DFT results

Crystal, Symmetry, Method, Volume [Å³/atom], expt.
LiGaSn₂N₄, I4̄2m, HSE06 hybrid DFT, 13, -
Ni₃GaTe₂, P6₃/mmc, r²SCAN+rVV10, 16, -
Sc₄ZrAu₅, R3̄m, r2SCAN meta-GGA, 20, -
ZnBe₃Se₄, I4̄2m, r²SCAN+rVV10, 18, -
BeSeO4, C2221, r²SCAN+rVV10, 12, -
MgHf₂N₃, C2/m, r2SCAN meta-GGA, 11, -
MgCuZn, Imma, r2SCAN meta-GGA, 15, -
Po₂Te, P3̄m1, r2SCAN meta-GGA, 37, -
NaLiB2C2, P-6m2, r2SCAN meta-GGA, 8, -
CuAu-type copper indium diselenide, -, r2SCAN meta-GGA, 25, "CuInSe2 (I-42d): volume = 24.30 Å³/atom (293 K, diffraction)"
Ba₂AuBi, Fm3̄m, r²SCAN+rVV10, 35, -
Li₃In₃Ge₂, P6₃/mcm, r2SCAN meta-GGA, 20, -
bismuth iron garnet (Bi₃Fe₅O₁₂), R3c, r²SCAN+U, 12, -
NH₄Na₂Tl₃Be₂InAlF₁₄, P1, r2SCAN meta-GGA, 13, -
Hf₃Nb₃Sb₂, R32, r²SCAN+rVV10, 20, -
La₃Ti₂Ge₄N₁₁, P4, r2SCAN meta-GGA, 15, -
Ta2Tl2CS2, R-3m, vdW-DF3-opt2, 20, -
Na₂SeS₄, Pnma, r2SCAN meta-GGA, 24, -
Na₂CaTi₃W₃FeCo₅As₉, P31m, r2SCAN meta-GGA, 17, -
SnTa2O6, C2/c, r²SCANh, 13, SnTa2O6 (Cc): volume = 12.85 Å³/atom (diffraction)
CsCl-type TiFe, -, r2SCAN meta-GGA, 13, volume = 13.18 Å³/atom (diffraction)
Pb₂SiAs, P3̄m1, optB86b-vdW, 27, -
Ge₃SiO₈, Cmmm, r²SCAN0, 9, -
Mg4FeO5, I4/m, r²SCAN+U, 10, -